wurtzite AlAs, using the GaAs cell parameters by PBE+D3 (remark: without LO-TO splitting) -> highest phonon wavenumber at q = 0 (without LO–TO splitting) 352 cm⁻¹ [lab value: unstrained AlAs (zinc blende, F-43m): highest zone-centre phonon = 363 cm⁻¹ (Raman)]
TiNbO4 in I-4m2 by PBEsol -> N(E) within ~0.2 eV of EF 0.575 states/eV per atom, spin polarization near the Fermi level 58.06 %, maximum local spin moment 0.406 Bohr magnetons
InPS4 in I-4, -1% biaxial strain in the (001) plane by GLLB-SC -> calculated minimum direct band gap 4.112 eV [lab value: unstrained InPS4 (I-4): band gap = 3.44 eV]
rocksalt RbBr, external pressure of 4 GPa by r²SCAN -> calculated minimum direct band gap 5.405 eV [lab value: RbBr (rocksalt, Fm-3m) at ambient pressure: band gap = 7.4 eV]